PtCo3CuAl3 in P4mm; r2SCAN meta-GGA (remark: doubtful: it includes the strain energy of another functional's geometry); ΔE$_f$ -0.46 eV per atom
Ba-Au-Bi compound BaAuBi in P6$_3$/mmc, No. 194; MACE-MPA-0 (machine-learned potential); ΔE$_f$ -0.80 eV per atom
In-Y-Li compound InY$_6$Li in P$\bar{6}$m2, No. 187; PET-MAD-S 1.6 (machine-learned potential); ΔE$_f$ -0.09 eV per atom
CsSnClI2 in P4/mmm; DFT-LDA (remark: doubtful: it includes the strain energy of another functional's geometry); ΔE$_f$ -1.45 eV per atom
tin zinc telluride SnZn$_3$Te$_4$ in P4/mmm, No. 123; rev-vdW-DF2; ΔE$_f$ -0.18 eV per atom
ordered W$_{0.5}$Mo$_{0.5}$N in P3m1, No. 156; PET-OMat-S (machine-learned potential); ΔE$_f$ -0.22 eV per atom
spinel CuFeCr$_4$S$_8$; DFT (PBE) (remark: not the ground state); ΔE$_f$ -0.62 eV per atom
In$_4$HfZrSi$_2$O$_{14}$ in Cm, No. 8; DFT-LDA; ΔE$_f$ -2.65 eV per atom
Sn$_4$C$_3$Ge in P$\bar{4}$m2, No. 115; r2SCAN meta-GGA; ΔE$_f$ 0.71 eV per atom
Ti-Cd compound TiCd$_2$ in P6$_3$/mmc, No. 194; DFT (PBEsol) (remark: doubtful: it includes the strain energy of another functional's geometry); ΔE$_f$ 0.15 eV per atom
Ca$_3$HfCAs$_2$ in P$\bar{6}$m2, No. 187; DFT (PBE); ΔE$_f$ -0.50 eV per atom
Mg2InGaAl2O8 in Pm; DFT (PBE); ΔE$_f$ -2.44 eV per atom
tetragonal Ca2FeSnO6 (calcium iron tin oxide) in P4/mmm, tetragonal; DFT-LDA (remark: doubtful: it includes the strain energy of another functional's geometry); ΔE$_f$ -2.46 eV per atom
barium lanthanum vanadium oxide Ba$_2$LaVO$_6$ in C2/m, No. 12; DFT (PBEsol); ΔE$_f$ -2.93 eV per atom
BP in P$\bar{6}$m2, No. 187; SevenNet-l3i5 (machine-learned potential) (remark: doubtful: it relaxed to a cell whose proportions differ from the given one's by over 8%); ΔE$_f$ 1.02 eV per atom [measured: BP (F-43m): formation enthalpy = -115 kJ/mol, or -0.598 eV per atom (give or take 0.024, from β-rhombohedral boron and white phosphorus, at 298 K, by fluorine combustion calorimetry)]
ordered WS$_{1.5}$Se$_{0.5}$ in P$\bar{3}$m1, No. 164; PET-OMat-S (machine-learned potential) (remark: doubtful: it includes the strain energy of another functional's geometry); ΔE$_f$ -0.72 eV per atom
niobium platinum telluride NbPtTe$_4$ in C2/m, No. 12; vdW-DF2 (remark: doubtful: it relaxed to a cell whose proportions differ from the given one's by over 8%); ΔE$_f$ -0.22 eV per atom
InAuO in Cmme; DFT (PBE); ΔE$_f$ -0.30 eV per atom
scandium indium aluminum nitride Sc$_3$In$_2$Al$_3$N$_8$ in Cm, No. 8; WC (remark: doubtful: it includes the strain energy of another functional's geometry); ΔE$_f$ -1.13 eV per atom
ordered Ir$_2$Ge$_{0.5}$Si$_{0.5}$ in R$\bar{3}$m, No. 166; DFT (PBE) (remark: doubtful: it includes the strain energy of another functional's geometry); ΔE$_f$ -0.20 eV per atom
AlB$_3$P$_4$ in Imm2, No. 44; PBE+D3(BJ); ΔE$_f$ 0.25 eV per atom
Cs$_2$BaSnBr$_2$Cl$_4$ in I4/mmm, No. 139; rev-vdW-DF2; ΔE$_f$ -1.96 eV per atom
sodium niobium tungsten oxide NaNbWO$_6$ in R3, No. 146; DFT (PBE); ΔE$_f$ -2.35 eV per atom
TiHfGe$_2$Si$_2$ in C2, No. 5; DFT (PBEsol); ΔE$_f$ -0.55 eV per atom
GePb$_3$ in P$\bar{4}$m2, No. 115; r2SCAN meta-GGA; ΔE$_f$ 0.23 eV per atom
gold palladium cobalt germanide AuPdCo$_2$Ge$_4$ in Pm, No. 6; RPBE (remark: doubtful: it includes the strain energy of another functional's geometry); ΔE$_f$ -0.03 eV per atom
A15 Nb$_3$Sn; rSCAN (remark: doubtful: it includes the strain energy of another functional's geometry); ΔE$_f$ -0.21 eV per atom [measured: NbSn0.3333 (alloy, Pm-3n): formation enthalpy = -21.59 kJ/mol, or -0.1678 eV/atom (298 K, Knudsen effusion mass spectrometry at high temperature)]
sodium lanthanum zirconium oxide NaLaZr$_2$O$_6$ in Pmma, No. 51, Pmma order with 67% unlike pairs; DFT (PBEsol); ΔE$_f$ -3.29 eV per atom
Tl$_2$SnGeCl$_6$ in Pm, No. 6; r2SCAN meta-GGA; ΔE$_f$ -1.10 eV per atom
TlGaPAs in Pmm2, No. 25; DFT-LDA; ΔE$_f$ -0.07 eV per atom
strontium titanium tin oxide SrTi$_2$SnO$_6$ in P4/mmm, No. 123; DFT (PBEsol); ΔE$_f$ -2.80 eV per atom
hafnium titanium niobium nitride HfTi$_3$NbN$_5$ in I4mm, No. 107; r2SCAN meta-GGA; ΔE$_f$ -1.81 eV per atom